Cd4 S1 Se3 in Pm, -0.8% isotropic strain within the (001) plane / Stillinger-Weber (force field) (remark: without LO-TO splitting) / highest optical phonon frequency at Γ: 357 cm⁻¹
AlB2-type CrB2 / HISS / V/N: 7.9 Å3/atom; vs expt.: volume = 7.82 Å³/atom (diffraction)
Na2HfWO6 in R-3 / TPSSh / calculated direct gap Eg,dir: 3.287 eV
Be1 Bi4 Cd1 Si2 in I-4 / PET-OMat-S (machine-learned potential) (remark: without LO-TO splitting) / highest optical phonon frequency at Γ: 395 cm⁻¹
Sn in P-62m / PET-OMAD-S (machine-learned potential) / V/N: 26.3 Å3/atom; vs expt.: Sn (I41/amd): volume = 27.06 Å³/atom (298 K, diffraction)
Bi1 F6 Ga1 in R-3, +1% isotropic strain within the (11-20) plane / GGA-PBEsol / lowest optical phonon frequency at Γ (imaginary shown as negative): 94.59 cm⁻¹
C15 ZrCr2 in Fd-3m / rVV10 / V/N: 15.3 Å3/atom; vs expt.: volume = 15.65 Å³/atom (diffraction)
Ga1 Zr2 in P6_3/mmc / r2SCAN+D3(BJ) / E_f: -0.52 eV per atom; vs expt.: Ga1 Zr2 (I4/mcm): formation enthalpy = -160.2 kJ/mol (powder, high-temperature direct synthesis calorimetry)
Ca2Rh3Zn in R-3m / PET-OMat-S (machine-learned potential) / V/N: 18.2 Å3/atom
Ba1 Fe1 Ru1 Se6 in P312 / GGA-PBEsol / elastic stiffness coefficient c44: -4.36 GPa / maximum local spin moment: 1.427 Bohr magnetons
Ge1 O8 Si1 Zn4 in F-43m / GGA-PBEsol / electron effective mass: 0.26 mₑ
Al1 Na1 S4 Zn2 in I-42m / r²SCAN / V/N: 21.1 Å3/atom
Ga3Al2P4Sb in R3m / r²SCAN (remark: without LO-TO splitting) / highest optical phonon frequency at Γ: 449 cm⁻¹
S1 Ti1 in P-6m2 / GFN1-xTB (tight binding) / lowest optical phonon frequency at Γ (imaginary shown as negative): 242.8 cm⁻¹
Au1 In1 N2 Ti4 in P-6m2 / HSE (remark: doubtful: it includes the strain energy of another functional's geometry) / E_f: -1.17 eV per atom
wurtzite-kesterite Cu2ZnSiS4 / r²SCAN (remark: without LO-TO splitting) / highest optical phonon frequency at Γ: 511 cm⁻¹